Calculated properties

Ge2PBr, free-standing 2D crystal, uniaxial strain of -2.4% parallel to the shortest primitive vector | LDA | calculated direct band gap: 1.424 eV
rhombohedral bismuth iron oxide in R3c, external pressure of 5 GPa | PBEsol | calculated direct band gap: 0.704 eV
Sb2S3 (diantimony trisulfide), free-standing 2D crystal, strained +1% along both in-plane axes | HSE06 | calculated direct band gap: 1.361 eV
Li2O in Pn-3m | PBEsol+U | calculated direct band gap: 3.106 eV
2H-carborundum in P63mc, -1% (11-20) biaxial strain | GW (G0W0@PBE) | calculated direct band gap: 4.850 eV [experimental value: unstrained SiC (cubic, F-43m): smallest direct gap = 6.0 eV (300 K)]
BiOI (bismuth(III) oxyiodide) in Pnma | LDA | calculated direct band gap: 1.991 eV [experimental value: BiOI (P4/nmm): smallest direct gap = 1.94 eV (298 K, optical absorption)]
Cd5MgS3Se3 in Pm | HSEsol | calculated direct band gap: 1.930 eV
ScLuSi2O7 in C2 | HSEsol | calculated direct band gap: 6.627 eV
CaZnCl4, sheet | PBEsol | calculated direct band gap: 4.308 eV
cubic SrTiO3 in Pm-3m, +1% biaxial strain in the (001) plane | r2SCAN | calculated direct band gap: 2.683 eV [experimental value: unstrained SrTiO3 (cubic perovskite, Pm-3m): smallest direct gap = 3.75 eV]
HfSnSSe3 in P3m1, -2% biaxial strain in the (0001) plane | PBE0 | calculated direct band gap: 2.740 eV
LuYSi2O7 in C2, +1% uniaxial strain parallel to [001] | HSE06@PBE | calculated direct band gap: 6.815 eV
ordered MgS0.75Te0.25 in Pm, +0.75% uniaxial strain parallel to [010] | PBEsol | calculated direct band gap: 2.091 eV
MgPbSSe in R3m, external pressure of 6 GPa | GW (G0W0@PBE) | calculated direct band gap: 3.092 eV
P2Se3 in P21/c, on the lattice of As2Se3 | HSE06@PBE | calculated direct band gap: 2.056 eV
HfS2 (hafnium(IV) sulfide), free-standing 2D crystal, at the lattice parameters of HfSe2 | HSE06 | calculated direct band gap: 3.074 eV
MgSiN2 in P3m1 | GW (G0W0@PBE) | calculated direct band gap: 2.982 eV [experimental value: MgSiN2 (Pna21): smallest direct gap = 6.35 eV (film, optical transmittance)]
OsAs2 in Pnnm, at the lattice parameters of FeAs2 | B3LYP | calculated direct band gap: 2.120 eV
Al2LuLaO6 in I-42m | rSCAN | calculated direct band gap: 4.424 eV
SnSrS3 in R3m, external pressure of 6 GPa | rev-vdW-DF2 | calculated direct band gap: 0.855 eV
InGaO3 in P63/mmc, at the lattice parameters of ScInO3 | HSEsol | calculated direct band gap: 2.218 eV [experimental value: unstrained InGaO3 (β-Ga2O3 type, C2/m): band gap = 3.3 eV (approximate)]
CdZn4Se5 in I-4m2 | PBEsol | calculated direct band gap: 0.987 eV [experimental value: Cd0.2Zn0.8Se (alloy, zincblende, F-43m): band gap = 2.37 eV (film, 300 K, spectroscopic ellipsometry)]
wurtzite cadmium monosulfide, +1.2% uniaxial strain parallel to [0001] | HSE06@PBE | calculated direct band gap: 2.092 eV [experimental value: unstrained CdS (P63mc): band gap = 2.42 eV (bulk)]
ordered Al0.75Ga0.25Sb0.5As0.5 in Cmm2 | SCAN | calculated direct band gap: 0.721 eV
TiHf2GeO8 in P2 | PBEsol | calculated direct band gap: 3.091 eV
LiHTa2O6 in R3, external pressure of 20 GPa | r2SCAN | calculated direct band gap: 4.300 eV
B3NP2 in P3m1, under uniaxial strain of +1.5% in the [11-20] direction, other dimensions fixed | PBEsol | calculated direct band gap: 0.441 eV
BaPdF4 in I4/mcm | revPBE | calculated direct band gap: 1.152 eV
BiAuCl4 in Cmmm, external pressure of 6 GPa | HSE06@PBE | calculated direct band gap: 2.109 eV
TiZr2Pb3O9 in Pm | HSEsol | calculated direct band gap: 4.110 eV
InAlSb2 in P3m1 | GW (G0W0@PBE) | calculated direct band gap: 0.731 eV
rock-salt SnTe in Fm-3m | PW91 (remark: doubtful: the gap is so narrow that the bands may be crossed or inverted) | calculated direct band gap: 0.039 eV [experimental value: band gap = 0.3 eV (0 K)]